* beta-Si3N4 (P63/m), started as P63/m: vdW-DF-cx (remark: doubtful: it includes the strain energy of another functional's geometry) formation energy -1.35 eV per atom; vs experimental value: formation enthalpy = -828 kJ/mol (powder, 298.15 K, fluorine combustion calorimetry)
* WMoZn12 (#166), -3% biaxial strain in the (0001) plane: PBEsol (remark: doubtful) density of states within about 0.4 eV of the Fermi level 0.367 states/eV per atom
* CdZnO2 (#123): revTPSS (remark: doubtful: it includes the strain energy of another functional's geometry) formation energy -1.07 eV per atom
* Pt4AgCuIn2 (P4/mmm): LDA lattice constant a 4.031 Å, lattice constant c 7.601 Å, density 15.89 g/cm³, mean distance to the nearest neighbour 2.746 Å, shortest distance from Pt to its first shell of neighbours 2.722 Å, longest distance from Pt to its first shell of neighbours 2.850 Å
* MgMnO2 (P4/mmm): PBEsol (remark: not the ground state) density 4.565 g/cm³, mean distance to the nearest neighbour 1.995 Å, lattice constant a 3.744 Å, lattice constant c 2.887 Å, mean distance from the Mn site to its 4 nearest neighbours 1.872 Å
* cubic perovskite lanthanum aluminium oxide, +1.5% biaxial strain in the (111) plane: PBEsol lowest optical phonon at the zone centre (negative if imaginary) 144.9 cm⁻¹
* TaNbAs2 (#44), +1.6% biaxial strain in the (100) plane: MACE-MPA-0+D3(BJ) (machine-learned potential) volume 17.3 Å³ per atom
* Hf3ZrTi2N6 (#6), +1.5% biaxial strain in the (001) plane: PET-OMAD-S (machine-learned potential) energy relative to the unstrained cell 5.770 meV/atom, mean in-plane stress, positive in tension 5.631 GPa
* MnSbO3 (#15), spins alternating (100) planes: HSE06 calculated band gap 2.44 eV
* CaMnAsBi (#139), +4.5% biaxial strain in the (001) plane: PBE strain normal to the (001) plane -3.115 %
* hafnium zirconate (#88): HSE06@PBE calculated smallest direct gap 6.327 eV
* ZrTaC2 (P4/mmm): PET-OMAD-S (machine-learned potential) elastic constant C44 125.8 GPa, Poisson's ratio (Hill average) 0.244, longitudinal speed of sound in a polycrystal 6.737 km/s, transverse speed of sound in a polycrystal 3.921 km/s, elastic Debye temperature 570.4 K
* WReSe4 (#187): r2SCAN+rVV10 (remark: doubtful: it includes the strain energy of another functional's geometry) formation energy -0.36 eV per atom
* RuCo (R-3m): PBEsol (remark: doubtful: it includes the strain energy of another functional's geometry) formation energy 0.21 eV per atom
* LaYAl2O6 (R32), -1.6% biaxial strain in the (0001) plane: PBE lattice constant a 5.277 Å, lattice constant c 13.10 Å, density 5.956 g/cm³, mean distance to the nearest neighbour 1.984 Å, shortest distance from Al to its first shell of neighbours 1.889 Å, longest distance from Al to its first shell of neighbours 1.911 Å
* Tl2Li2SnS4 (#72): PBE volume 25.4 Å³ per atom
* Ta3Ge4Si2 (#21), -1% uniaxial strain along [001]: PET-MAD-S 1.6 (machine-learned potential) energy relative to the unstrained cell 1.695 meV/atom, uniaxial stress, positive in tension -3.546 GPa
* tantalum(IV) selenide, 2D form: r2SCAN work function 5.50 eV
* Ir2PtCoSi4 (Pm): MACE-MPA-0 (machine-learned potential) bulk modulus 199 GPa
* zincblende mercury(II) telluride, on the lattice of CdTe: HSE06 calculated band gap 0.00 eV; vs experimental value: unstrained HgTe (F-43m): band gap = 0 eV (a semimetal, at an unstated temperature)
* Sn2AsBr (#38), at 2 GPa: PBE (remark: doubtful) density of states within about 0.2 eV of the Fermi level 0.144 states/eV per atom
* M'-YTaO4 (P2/c), started as Pc: MACE-MPA-0 (machine-learned potential) volume 12.7 Å³ per atom; vs experimental value: volume = 12.22 Å³/atom (diffraction)
* Pt3Cd3ZnSn (#25): PET-OMat-S (machine-learned potential) volume 18.3 Å³ per atom
* HfTaCSi (#123): MACE-MPA-0 (machine-learned potential) (remark: without LO-TO splitting) highest zone-center phonon 426 cm⁻¹